Computed values

## rhombohedral gallium monosulfide (No. 166), atomically thin sheet, 3L
HSE06@PBE results
theoretical VBM–CBM gap: 2.69 eV
expt.: GaS (3-layer polytype, R-3m): band gap 2.55 eV (film, room-temperature photoluminescence)

## NbSSe, sheet
hybrid DFT (HSE06) results
theoretical VBM–CBM gap: 0.00 eV